Relaxed structures from a DFT study of 2H-WSe2 (P63/mmc) with Os on 4.17% of the W sites (6.7×10²⁰ cm⁻³); bulk layered crystal, periodic array of neutral dopants, at the undoped r2SCAN+rVV10 lattice

They can include metastable forms, forms that only their symmetry keeps from distorting, and reference structures, such as a clean host or a free molecule. Many lattices were held, and may come from another functional.

A doped cell (1 Os, 48 Se and 23 W atoms, net moment 1.8 μB), relaxed in r2SCAN+rVV10 on the undoped crystal's lattice:
72
Lattice="-9.9001 -5.7158 0 -9.9001 5.7158 0 0 0 -13.1509" pbc="T T T"
Se -8.249 -4.763 -11.532
Se -13.198 -1.894 -11.544
Se -9.902 -1.894 -11.544
Se -6.609 -1.913 -11.544
Se -3.293 -1.901 -11.496
Se -14.861 0.949 -11.544
Se -8.239 0.949 -11.544
Se -1.65 0.944 -11.496
Se -11.55 0.951 -11.532
Se -4.951 0.953 -11.532
Se -9.907 3.815 -11.496
Se -6.592 3.803 -11.544
W -13.228 -3.774 -9.863
W -9.872 -3.774 -9.863
W -6.599 -3.81 -9.863
W -14.85 -0.953 -9.863
W -11.55 -0.953 -9.863
W -8.25 -0.953 -9.863
Os -1.65 -0.953 -9.863
W -18.104 -0.947 -9.863
W -4.996 -0.947 -9.863
W -13.218 1.862 -9.863
W -9.882 1.862 -9.863
W -6.601 1.906 -9.863
Se -8.249 -4.763 -8.194
Se -13.198 -1.894 -8.182
Se -9.902 -1.894 -8.182
Se -6.609 -1.913 -8.182
Se -3.293 -1.901 -8.231
Se -14.861 0.949 -8.182
Se -8.239 0.949 -8.182
Se -1.65 0.944 -8.231
Se -11.55 0.951 -8.194
Se -4.951 0.953 -8.194
Se -9.907 3.815 -8.231
Se -6.592 3.803 -8.182
Se -9.901 -3.811 -4.958
Se -6.601 -3.811 -4.956
Se -14.85 -0.953 -4.956
Se -11.55 -0.952 -4.956
Se -8.25 -0.953 -4.956
Se -4.949 -0.953 -4.958
Se -1.65 -0.953 -4.957
Se -13.2 1.907 -4.958
Se -9.9 1.907 -4.958
Se -6.599 1.905 -4.956
Se -3.299 1.905 -4.958
Se -8.251 4.762 -4.958
W -8.252 -4.764 -3.288
W -13.2 -1.906 -3.288
W -9.9 -1.906 -3.288
W -6.599 -1.905 -3.288
W -3.299 -1.905 -3.288
W -14.849 0.953 -3.288
W -11.55 0.955 -3.288
W -8.251 0.953 -3.288
W -4.948 0.952 -3.288
W -1.65 0.952 -3.288
W -9.901 3.811 -3.288
W -6.601 3.811 -3.288
Se -9.901 -3.811 -1.618
Se -6.601 -3.811 -1.62
Se -14.85 -0.953 -1.62
Se -11.55 -0.952 -1.62
Se -8.25 -0.953 -1.62
Se -4.949 -0.953 -1.618
Se -1.65 -0.953 -1.618
Se -13.2 1.907 -1.618
Se -9.9 1.907 -1.618
Se -6.599 1.905 -1.62
Se -3.299 1.905 -1.618
Se -8.251 4.762 -1.618

A doped cell (1 Os, 48 Se and 23 W atoms), relaxed in r2SCAN+rVV10 on the undoped crystal's lattice:
72
Lattice="-9.9001 -5.7158 0 -9.9001 5.7158 0 0 0 -13.1509" pbc="T T T"
Se -9.901 -1.895 -11.559
Se -18.091 0.977 -11.557
Se -13.293 3.747 -11.607
Se -6.584 3.79 -11.559
Se -13.176 -1.933 -11.542
Se -6.62 -1.894 -11.528
Se -14.842 0.915 -11.527
Se -4.933 0.941 -11.523
Se -11.543 0.958 -11.523
Se -8.255 0.973 -11.541
Se -1.584 0.852 -11.437
Se -9.947 3.902 -11.436
W -13.178 -3.82 -9.865
W -9.769 -3.761 -9.865
W -14.837 -1.005 -9.865
W -11.545 -0.969 -9.865
W -4.943 -0.996 -9.865
W -18.034 -0.879 -9.865
W -8.279 -0.93 -9.865
W -16.485 1.904 -9.865
W -13.225 1.918 -9.864
W -9.889 1.914 -9.864
W -6.603 1.903 -9.865
Os -11.818 4.598 -9.864
Se -1.584 0.853 -8.293
Se -9.946 3.903 -8.292
Se -13.176 -1.934 -8.188
Se -9.901 -1.895 -8.17
Se -6.62 -1.894 -8.202
Se -14.842 0.914 -8.202
Se -4.933 0.941 -8.207
Se -18.09 0.977 -8.173
Se -11.544 0.958 -8.206
Se -8.254 0.972 -8.187
Se -6.583 3.79 -8.171
Se -13.293 3.747 -8.122
Se -9.908 -3.816 -4.958
Se -6.606 -3.814 -4.958
Se -14.857 -0.958 -4.957
Se -11.558 -0.956 -4.957
Se -8.258 -0.956 -4.957
Se -4.959 -0.956 -4.957
Se -1.659 -0.957 -4.959
Se -13.208 1.899 -4.957
Se -9.908 1.904 -4.96
Se -6.607 1.901 -4.957
Se -3.305 1.9 -4.96
Se -8.259 4.759 -4.958
W -8.257 -4.767 -3.289
W -13.207 -1.911 -3.289
W -9.908 -1.91 -3.289
W -6.608 -1.909 -3.289
W -3.308 -1.91 -3.289
W -14.857 0.948 -3.289
W -11.556 0.95 -3.289
W -4.956 0.949 -3.289
W -1.658 0.947 -3.289
W -8.259 0.95 -3.289
W -9.909 3.807 -3.289
W -6.608 3.807 -3.289
Se -9.908 -3.816 -1.62
Se -6.606 -3.814 -1.62
Se -14.857 -0.958 -1.621
Se -11.557 -0.956 -1.621
Se -8.258 -0.956 -1.621
Se -4.959 -0.956 -1.621
Se -1.658 -0.957 -1.62
Se -13.207 1.899 -1.621
Se -9.908 1.904 -1.618
Se -6.607 1.901 -1.621
Se -3.305 1.9 -1.618
Se -8.259 4.759 -1.62
